We ran HSE06@PBE on boron nitride [P-6m2, No. 187] and found that its theoretical bandgap is 5.63 eV. Measurements on it find an optical gap of 6.04 eV (deep-UV cryogenic micro-photoluminescence of the exciton).
We ran MS2 on a pyrite-type silicon diphosphide(001) slab [Pa-3, No. 205] (5.7-Å-thick slab) and found that its EA is 4.65 eV.
When MgSc3In3HfO12 [C2, No. 5] is calculated with GGA-PBE, the mean interatomic distance between scandium and its 4 nearest neighbouring atoms is 2.029 angstrom and the mean interatomic distance between indium and its 4 nearest neighbouring atoms is 2.103 angstrom.
We ran vdW-DF2 on a SrZnPF(100) slab [P4/nmm, No. 129] (6.1-Å-thick slab) and found that its EA is 2.72 eV.
When a sheet of NbMoS4 [Cm] (2 layers) is calculated with optB88-vdW, the work function is 6.28 eV.
When a cesium chromium trichloride(010) slab [C2/m, No. 12] (7.1-Å-thick slab) is calculated with GGA-PBEsol (remark: not the ground state), the ionisation energy is 3.65 eV.
We ran revPBE on a copper(001) slab [Fm-3m, No. 225] (3.6-Å-thick slab) and found that its work function is 4.57 eV. In experiments on the (001) surface of Cu (Fm-3m), the work function is 4.59 eV (fcc, single crystal, (001) face).
When a (110) slab of indium antimonide (around 11 Å in thickness) is calculated with PBE0@PBE, the theoretical Eg (direct) is 1.859 eV.
We ran GGA-PBEsol on a SnCuO2(100) slab [P4/nmm, No. 129] (7.7-Å-thick slab) and found that its specific surface energy is 0.51 J/m².
We ran RPBE on a hcp ruthenium(10-10) slab (18.8-Å-thick slab) (remark: doubtful: it includes the strain energy of another functional's geometry) and found that its specific surface energy is 2.91 J/m².
We ran PBE+D3 on GaLu2InO6 [R3] and found that its mixing enthalpy with respect to R3 GaIn3O6 and R3 GaLu3O6 is -0.538 meV per atom.
When an alpha-HAlO2(010) slab (7.1-Å-thick slab) is calculated with MACE-MPA-0+D3(BJ) (machine-learned potential), the specific surface energy is 1.93 J/m². Measurements on HAlO2 (boehmite, Cmcm) find a mean surface energy of 0.5 J/m².
We ran WC on Fe2Ni [I4/mmm, No. 139] (-2% biaxial strain in the (001) plane) and found that its DOS near EF (about ±0.4 eV) is 0.831 states/eV per atom, its spin polarization P close to the Fermi level is -18.82 % and its maximum spin magnetic moment on a single atom is 2.469 Bohr magnetons.
When a freestanding sheet of cadmium chloride is calculated with GGA-PBEsol, the ionisation energy is 7.92 eV.
We ran PW91 on Hf3VO8 [C2/m, No. 12] (remark: doubtful) and found that its DOS near EF (about ±0.4 eV) is 0.278 states/eV per atom and its spin polarization P close to the Fermi level is 98.54 %.
We ran MACE-MPA-0 (machine-learned potential) on TaNbSb2O10 [P1, No. 1] and found that its shear sound speed (polycrystalline) is 3.362 km s⁻¹ and its θD from the mean sound velocity is 480.9 K.
We ran LDA on a neutral lithium self-interstitial (Li_i) in 9R lithium [R-3m, No. 166] (48-atom cell, μi = μi(pure element)) (remark: doubtful: it includes the strain energy of another functional's geometry) and found that its ΔEf is 0.53 eV.
When the (001) surface of open-framework Si (Si24) [Cmcm] (12.8 Å film, hydrogen-capped) is calculated with GGA-PBE, the EA is 3.87 eV.
We ran rVV10 on Sn2W2S4Te3Se [P3m1, No. 156] and found that its atomic volume is 24.9 A^3/atom.
When the (111) surface of Ni [Fm-3m] (6.0 Å film) is calculated with GGA-PBEsol, the avg. NN distance rNN is 2.425 angstrom, the film thickness (nucleus to nucleus) is 3.941 angstrom and the separation of the closest pair of atoms is 2.425 angstrom.
We ran SevenNet-0 (machine-learned potential) on La3Y3Nb2O14 [Pm, No. 6] and found that its enthalpy of formation is -3.33 eV per atom.
We ran r²SCAN on CdO [F-43m] and found that its atomic volume is 16.3 A^3/atom. When CdO (Fm-3m) is measured, the volume is 12.94 Å³/atom (diffraction).
When the (0001) surface of LiFe6Ge4 [R-3m] (12.8 Å film) is calculated with LDA, the DOS near EF (about ±0.2 eV) is 0.778 states/eV per atom, the spin polarization P close to the Fermi level is -58.14 % and the maximum spin magnetic moment on a single atom is 1.850 Bohr magnetons.
When a Nb2V2CN3(010) slab [Cm, No. 8] (6.1-Å-thick slab) is calculated with r²SCAN, the DOS near EF (about ±0.2 eV) is 0.511 states/eV per atom.